Simulation summary

YSb (yttrium antimonide) (space group P4/mmm, No. 123); HSE06 (remark: doubtful: it relaxed to a cell whose proportions differ from the given one's by over 8%); E$_{f}$: -0.99 eV/atom; vs experiment: YSb (Fm-3m): formation enthalpy = -249.3 kJ/mol (powder, high-temperature direct synthesis calorimetry)
Nb$_{4}$Mo$_{2}$Si$_{3}$Ge (space group Amm2, No. 38); vdW-DF3-opt2; average DOS within approximately ±0.4 eV of the Fermi level: 0.649 states/eV per atom
C16H10HgN4S4 (space group C2), -2.4% biaxial strain in the (001) plane; HSE06+D3; theoretical electronic band gap: 3.49 eV
CrCo3 (space group I4/mmm); PBEsol (remark: doubtful); average DOS within approximately ±0.2 eV of the Fermi level: 1.245 states/eV per atom; mean Fermi velocity ⟨v$_{F}$⟩: 2.441 10⁵ m/s; near-E$_{F}$ spin polarization: -21.40 %; largest atomic spin magnetic moment: 0.961 μ_B
La$_{3}$Li$_{3}$Bi$_{4}$ (space group I$\bar{4}$3d, No. 220); r2SCAN; E$_{f}$: -0.90 eV/atom
Ag$_{3}$P$_{11}$ (space group Cm, No. 8), external pressure of 1.5 GPa; HSEsol; theoretical minimum direct band gap: 1.849 eV
RePdO$_{4}$ (space group P2$_{1}$/c, No. 14); SOGGA11; average DOS within approximately ±0.4 eV of the Fermi level: 0.468 states/eV per atom
RbIrSbO6 (space group P312), +5.4% shear strain between [11-20] and [0001]; SevenNet-0 (machine-learned potential); total energy per atom referenced to zero strain: 1.852 meV atom⁻¹; shear stress: 0.602 GPa
Mn2Fe5Ga (space group I4/mmm); optB88-vdW; average DOS within approximately ±0.2 eV of the Fermi level: 1.213 states/eV per atom; near-E$_{F}$ spin polarization: 37.19 %; largest atomic spin magnetic moment: 2.407 μ_B
SnZnS$_{2}$ (space group P6$_{3}$mc, No. 186), at the lattice parameters of SnZnSe$_{2}$; vdW-DF-cx; theoretical electronic band gap: 0.94 eV
CaCoNiSi$_{2}$ (space group P4$_{2}$/mmc, No. 131); PBEsol; average DOS within approximately ±0.4 eV of the Fermi level: 0.644 states/eV per atom; relative energy E$_{rel}$ (reference: I$\bar{4}$m2 ordering): -1.855 meV atom⁻¹
calcite-type FeBO3 (space group R-3c), +1% uniaxial strain along [0001]; PBEsol; net magnetization: 0.00 μB per atom